- SrYAl4 in F-43m, #216, +1% equibiaxial strain in (110), other strain components zero: PET-OMAD-S (machine-learned potential) lowest optical phonon at the zone centre (negative if imaginary) 126.6 cm⁻¹
- CsI2 in C2/m, #12: MACE-MPA-0+D3(BJ) (machine-learned potential) lowest optical phonon at the zone centre (negative if imaginary) 18.32 cm⁻¹
- MnFe7 in Fm-3m: HSE03 lowest optical phonon at the zone centre (negative if imaginary) 109.9 cm⁻¹
- epsilon-InSe in P-6m2, #187: r²SCAN+D3(BJ) lowest optical phonon at the zone centre (negative if imaginary) 17.39 cm⁻¹, mean lattice thermal conductivity at 300 K 8.309 W/(m K), lattice thermal conductivity across the c axis at 300 K 11.81 W/(m K), mean lattice thermal conductivity at 300 K with a single isotope of each element 8.484 W/(m K) [experiment: InSe (R3m): thermal conductivity = 8.5 W/(m K) (in the basal plane, 295 K, beam-offset time-domain thermoreflectance)]
- tetrataenite (NiFe), sheared by +1.2% between the [001] and [100] axes: EAM (force field) lowest optical phonon at the zone centre (negative if imaginary) 199.0 cm⁻¹
- Mo2W2Se7S in Cm, -1.5% uniaxial strain along [001], other dimensions held: r²SCAN+D3(BJ) lowest optical phonon at the zone centre (negative if imaginary) 25.27 cm⁻¹
- NaAuBaSe2 in P2/c, #13: MACE-MPA-0 (machine-learned potential) lowest optical phonon at the zone centre (negative if imaginary) 39.15 cm⁻¹
- ordered Sc0.5In0.5N in Pmmn, #59, at 6 GPa: DFT-PBEsol lowest optical phonon at the zone centre (negative if imaginary) 120.0 cm⁻¹, mean lattice thermal conductivity at 300 K 15.10 W/(m K), mean lattice thermal conductivity at 300 K with a single isotope of each element 15.12 W/(m K)
- Lu3As2S in P-3m1, #164: MACE-MPA-0 (machine-learned potential) lowest optical phonon at the zone centre (negative if imaginary) 68.56 cm⁻¹
- HfSe2I2 in C2/m, #12: rVV10 lowest optical phonon at the zone centre (negative if imaginary) 43.89 cm⁻¹
- SrTaN2 in R-3m, #166: HISS lowest optical phonon at the zone centre (negative if imaginary) 117.2 cm⁻¹
- LuAlO3 in Imma, #74: DFT-PBEsol lowest optical phonon at the zone centre (negative if imaginary) 70.35 cm⁻¹, mean electronic relative permittivity 4.225, long-wavelength refractive index (mean over directions) 2.056 [experiment: LuAlO3 (Pnma): refractive index = 1.94 (298 K, Ce-activated)]
- TbRu2B2 in I4/mmm, #139, constrained to the TbFe2B2 lattice: MACE-MPA-0 (machine-learned potential) lowest optical phonon at the zone centre (negative if imaginary) 127.7 cm⁻¹
- L12 Pd3Sn in Pm-3m, #221, under biaxial strain of +2% in the (110) plane: vdW-DF3-opt1 lowest optical phonon at the zone centre (negative if imaginary) 100.7 cm⁻¹
- KLiRbIrH6 in F-43m, #216: PET-OMat-S+D3(BJ) (machine-learned potential) lowest optical phonon at the zone centre (negative if imaginary) -399.7 cm⁻¹
- BaSrBi2S5 in Cm, #8: DFT-PBEsol lowest optical phonon at the zone centre (negative if imaginary) 59.01 cm⁻¹, mean electronic relative permittivity 9.723, long-wavelength refractive index (mean over directions) 3.118